ordered K$_{0.5}$Na$_{0.5}$InAs in #8, m/n superlattice, m = 1, n = 1
functional: SevenNet-0 (machine-learned potential)
Θ$_D$ (elastic): 142.2 K

La$_2$SeSF$_2$ in #99, m/n superlattice, m = 1, n = 1
functional: HSE06
formation enthalpy: -3.28 eV per atom

Ir$_3$Rh$_3$Sn$_2$ in #166, m/n superlattice, m = 1, n = 1
functional: r2SCAN
density: 15.17 g/cc
mean NN distance: 2.790 angstrom
lattice parameter a: 5.580 angstrom
unit-cell parameter c: 13.67 angstrom
mean Rh–neighbor distance (12 nearest neighbors): 2.790 angstrom
mean Ir–neighbor distance (12 nearest neighbors): 2.790 angstrom

ordered Ba$_{0.5}$Ca$_{0.5}$Ag$_2$ in #51, m/n superlattice, m = 2, n = 2
functional: r2SCAN
atomic volume: 26.5 Å^3/atom

molybdenum phosphide (MoP) in #194
functional: LDA
computed VBM–CBM gap: 0.00 eV
measured: MoP (P-6m2): band gap = 0 eV (a metal, no gap)

TaSe2, sheet
functional: LDA
remark: doubtful: it includes the strain energy of another functional's geometry
formation enthalpy: -0.74 eV per atom

titanium monoboride (TiB) in #62
functional: r2SCAN
density of electronic states g(E) within roughly 0.4 eV on either side of the Fermi level: 0.493 states/eV per atom

HfInN$_2$ in #123, m/n superlattice, m = 1, n = 1
functional: PBEsol
atomic volume: 12.3 Å^3/atom

Ba$_2$CrWNi$_2$As$_4$ in #21, m/n superlattice, m = 2, n = 2
functional: PBEsol
density: 7.555 g/cc
mean NN distance: 2.595 angstrom
lattice parameter a: 5.575 angstrom
unit-cell parameter b: 13.12 angstrom
unit-cell parameter c: 11.15 angstrom
mean Cr–neighbor distance (4 nearest neighbors): 2.395 angstrom

KAgBr$_2$ in #59, m/n superlattice, m = 2, n = 2
functional: LDA
atomic volume: 26.9 Å^3/atom

Fe3Ru in P63/mmc
functional: SevenNet-0 (machine-learned potential)
atomic volume: 11.8 Å^3/atom

MgMnSe2 in P4/nmm, 2 + 2 superlattice
functional: HISS
remark: not the ground state
highest spin moment of any atom: 4.705 Bohr magnetons

NbPtSe$_3$Te in #156
functional: WC
remark: doubtful: it includes the strain energy of another functional's geometry
formation enthalpy: -0.50 eV per atom

Cu$_3$Ag$_3$Al$_2$ in #11, m/n superlattice, m = 2, n = 2
functional: OFR2
density of electronic states g(E) within roughly 0.4 eV on either side of the Fermi level: 0.299 states/eV per atom

RuInSn in #127, m/n superlattice, m = 1, n = 1
functional: r2SCAN
density of electronic states g(E) within roughly 0.4 eV on either side of the Fermi level: 0.518 states/eV per atom

Ti$_2$AgAu in #25, m/n superlattice, m = 3, n = 3
functional: PBEsol+DMFT
largest paramagnetic-state d-shell local moment at long times: 0.680 Bohr magnetons
largest instantaneous d-electron local moment: 1.797 Bohr magnetons
quasiparticle mass enhancement 1/Z: 1.649